Simulation summary

r2SCANh gives AgZn<sub>2</sub>InTe<sub>4</sub> [I-42m, no. 121] an electronic contribution to the dielectric constant of 7.98, a frequency of the softest optical mode at the Brillouin-zone center of 44 cm-1 and a highest zone-centre vibrational frequency including the LO shift of 193 cm-1.

r²SCAN predicts that Lu<sub>2</sub>(CN<sub>2</sub>)<sub>3</sub> [R-3c, no. 167] has an electronic contribution to the dielectric constant of 3.63, a frequency of the softest optical mode at the Brillouin-zone center of 52 cm-1 and a highest zone-centre vibrational frequency including the LO shift of 2273 cm-1.

r²SCAN gives Li11TiSb5 [Cm] an electronic contribution to the dielectric constant of 10.42, a frequency of the softest optical mode at the Brillouin-zone center of 62 cm-1, a highest zone-centre vibrational frequency including the LO shift of 418 cm-1 and a mean polar phonon frequency of 146 cm-1.

r2SCANh predicts that Sr<sub>2</sub>Ti<sub>6</sub>O<sub>11</sub>N<sub>2</sub> [C2/m, no. 12] has an electronic contribution to the dielectric constant of 5.34, a frequency of the softest optical mode at the Brillouin-zone center of 72 cm-1 and a highest zone-centre vibrational frequency including the LO shift of 933 cm-1.

PBE0 predicts that CsCl-type TlI [Pm-3m, no. 221] has an electronic contribution to the dielectric constant of 5.90, a frequency of the softest optical mode at the Brillouin-zone center of 19 cm-1 and a highest zone-centre vibrational frequency including the LO shift of 82 cm-1. In the lab, TlI (Cmcm) shows an electronic permittivity of 7.7 (square of refractive index, labelled sodium D line).

r²SCAN predicts that AgCdAlTe<sub>3</sub> [Cm, no. 8] has an electronic contribution to the dielectric constant of 7.70, a frequency of the softest optical mode at the Brillouin-zone center of 30 cm-1 and a frequency of the highest phonon mode of 342 cm-1.

r²SCAN predicts that Ruddlesden–Popper Sr<sub>4</sub>Ti<sub>3</sub>O<sub>10</sub> has an electronic contribution to the dielectric constant of 5.09. Measurements on it find an electronic permittivity of 4.7 (powder, infrared reflectivity fit).

HSEsol predicts that wurtzite MgTe [P63mc] has an electronic contribution to the dielectric constant of 5.04, a frequency of the softest optical mode at the Brillouin-zone center of 40 cm-1 and a highest zone-centre vibrational frequency including the LO shift of 292 cm-1.

r²SCAN predicts that Sr<sub>3</sub>Si<sub>9</sub>B<sub>36</sub>C [R3m, no. 160] has an electronic contribution to the dielectric constant of 8.72, a frequency of the softest optical mode at the Brillouin-zone center of 138 cm-1, a highest zone-centre vibrational frequency including the LO shift of 1026 cm-1 and a mean polar phonon frequency of 217 cm-1.

r2SCANh predicts that orthorhombic LaInO<sub>3</sub> [Pnma, no. 62] has an electronic contribution to the dielectric constant of 4.26, a frequency of the softest optical mode at the Brillouin-zone center of 77 cm-1 and a highest zone-centre vibrational frequency including the LO shift of 627 cm-1.

r²SCAN gives half-Heusler NbFeSb an electronic contribution to the dielectric constant of 21.92.

HSEsol gives defect chalcopyrite CdGa<sub>2</sub>Te<sub>4</sub> an electronic contribution to the dielectric constant of 8.35, a frequency of the softest optical mode at the Brillouin-zone center of 53 cm-1 and a highest zone-centre vibrational frequency including the LO shift of 231 cm-1.

r²SCAN predicts that Pb<sub>2</sub>Ti<sub>3</sub>O<sub>8</sub> [Cm, no. 8] has an electronic contribution to the dielectric constant of 6.36, a frequency of the softest optical mode at the Brillouin-zone center of 52 cm-1, a highest zone-centre vibrational frequency including the LO shift of 784 cm-1, a lowest polar transverse optical phonon frequency ω<sub>TO</sub> of 52 cm-1 and a birefringence in the static limit of 5.01.

r2SCANh gives InVO<sub>4</sub> [Cmcm, no. 63] an electronic contribution to the dielectric constant of 3.69, a frequency of the softest optical mode at the Brillouin-zone center of 110 cm-1 and a highest zone-centre vibrational frequency including the LO shift of 1033 cm-1.

r²SCAN gives Y<sub>7</sub>ScO<sub>12</sub> [C2/c, no. 15] an electronic contribution to the dielectric constant of 3.82, a frequency of the softest optical mode at the Brillouin-zone center of 111 cm-1, a highest zone-centre vibrational frequency including the LO shift of 630 cm-1 and a mean polar phonon frequency of 308 cm-1.

r2SCANh predicts that PbCuAsO<sub>4</sub> [P-1, no. 2] has an electronic contribution to the dielectric constant of 3.97, a frequency of the softest optical mode at the Brillouin-zone center of 51 cm-1 and a highest zone-centre vibrational frequency including the LO shift of 887 cm-1.

HSEsol predicts that HoAgTe2 [P-421m] has an electronic contribution to the dielectric constant of 9.56, a frequency of the softest optical mode at the Brillouin-zone center of 43 cm-1 and a highest zone-centre vibrational frequency including the LO shift of 172 cm-1.

r²SCAN gives SiSe<sub>2</sub> [P2<sub>1</sub>/c, no. 14] an electronic contribution to the dielectric constant of 5.00.

r2SCANh predicts that rhombohedral NaN<sub>3</sub> has an electronic contribution to the dielectric constant of 2.25, a frequency of the softest optical mode at the Brillouin-zone center of 122 cm-1 and a highest zone-centre vibrational frequency including the LO shift of 2309 cm-1. In the lab, NaN3 (R-3m) shows an electronic permittivity of 2.2.

r²SCAN predicts that Zn<sub>2</sub>Sn<sub>2</sub>SbP<sub>3</sub> [C2, no. 5] has an electronic contribution to the dielectric constant of 12.45, a frequency of the softest optical mode at the Brillouin-zone center of 71 cm-1, a highest zone-centre vibrational frequency including the LO shift of 342 cm-1, a lowest polar transverse optical phonon frequency ω<sub>TO</sub> of 194 cm-1 and a birefringence in the static limit of 0.197.

HSE06, on the structure from r2SCAN+U gives Pr<sub>2</sub>NiMnO<sub>6</sub> [P2<sub>1</sub>/c, no. 14] an electronic contribution to the dielectric constant of 5.66.

r²SCAN gives AgNbO3 [Pm-3m] an electronic contribution to the dielectric constant of 6.75, a frequency of the softest optical mode at the Brillouin-zone center of -192 cm-1 and a highest zone-centre vibrational frequency including the LO shift of 799 cm-1.

r2SCANh gives Lu<sub>4</sub>As<sub>2</sub>O<sub>9</sub> [P1, no. 1] an electronic contribution to the dielectric constant of 3.43, a frequency of the softest optical mode at the Brillouin-zone center of 51 cm-1 and a highest zone-centre vibrational frequency including the LO shift of 778 cm-1.

r2SCANh gives YIn(BO3)2 [R-3] an electronic contribution to the dielectric constant of 3.18, a frequency of the softest optical mode at the Brillouin-zone center of 135 cm-1 and a highest zone-centre vibrational frequency including the LO shift of 1399 cm-1.